Computed values

formula & space group & experimental value & functional & atomic volume [Å³ per atom] \\
\hline
KCaCl$_{3}$ & Pm$\bar{3}$m, No. 221 & - & HSE06 & 31 \\
Zr$_{3}$Mo$_{2}$Al$_{3}$B & P$\bar{6}$2m, No. 189 & - & r2SCAN & 17 \\
Mg2SbI & I-42d & - & r2SCAN+rVV10 & 36 \\
InAlCl$_{4}$ & I4$_{1}$/a, No. 88 & InAlCl4 (Pnma): volume = 29.78 Å³/atom (298 K, diffraction) & HSE06+D3 & 31 \\
ReTe$_{2}$ & P$\bar{1}$, No. 2 & - & rev-vdW-DF2 & 26 \\
ThCr2Si2-type BaPd2As2 & I4/mmm & - & r2SCAN & 21 \\
KCu$_{2}$S$_{2}$ & Imm2, No. 44 & - & rev-vdW-DF2 & 24 \\
Hf$_{6}$Co$_{8}$Be$_{15}$ & Fm$\bar{3}$m, No. 225 & - & r2SCAN & 11 \\
Na$_{2}$SnOTe & Immm, No. 71 & - & optB86b-vdW & 25 \\
CuBSeS & Cc, No. 9 & - & r2SCAN & 15 \\
NaLaCu$_{2}$Sb$_{2}$ & P$\bar{6}$m2, No. 187 & - & r2SCAN & 25 \\
LiCaAuGe & F-43m & - & PBEsol & 18 \\
CsRh$_{3}$PbS$_{2}$ & R$\bar{3}$m, No. 166 & - & PBEsol & 26 \\
SbClF$_{2}$ & Cm, No. 8 & - & HSE06+D3 & 22 \\
Ca$_{2}$H$_{2}$Te & I4/mmm, No. 139 & - & r2SCAN+rVV10 & 19 \\
LaReN3 & R-3c & - & r2SCAN & 12 \\
TlBiSe$_{2}$ & R$\bar{3}$m, No. 166 & - & r2SCAN & 30 \\
CaMg2As2 & P-3m1 & volume = 23.26 Å³/atom (diffraction) & HSE06+D3 & 22 \\
VSiB & I4$_{1}$/amd, No. 141 & - & r2SCAN & 10 \\
CdBrF & Pnma, No. 62 & - & r2SCAN & 22 \\
MgB$_{2}$N$_{2}$ & R$\bar{3}$m, No. 166 & - & r2SCAN & 7 \\
Li$_{2}$TaSbO$_{6}$ & P$\bar{1}$, No. 2 & - & r2SCAN & 12 \\
ScVGeH & I4/mmm, No. 139 & - & r2SCAN & 13 \\
NaCuO$_{2}$ & C2/m, No. 12 & volume = 11.44 Å³/atom (diffraction) & r2SCAN & 11 \\
CuInGeSiAs$_{4}$ & I$\bar{4}$, No. 82 & - & r2SCAN & 23 \\
Cu$_{2}$Zr$_{2}$Te$_{5}$ & P$\bar{3}$m1, No. 164 & - & r2SCAN & 28 \\
Cs2Ga2As2O7 & Imm2 & - & r2SCAN+rVV10 & 19 \\
Sr3Ru(CN)4 & P1 & - & r2SCAN+rVV10 & 17 \\
Dion–Jacobson CsBa$_{2}$Ta$_{3}$O$_{10}$ & - & - & HSE06 & 16 \\
Pd$_{2}$CuGa & I4/mmm, No. 139 & - & PBEsol & 13 \\
cubic K$_{2}$TeBr$_{6}$ & - & volume = 34.47 Å³/atom (diffraction) & r2SCAN+rVV10 & 33 \\
gamma-CrO(OH) & Cmc2$_{1}$, No. 36 & CrO(OH) (Pmn21): volume = 7.82 Å³/atom (diffraction) & r2SCAN+rVV10 & 9 \\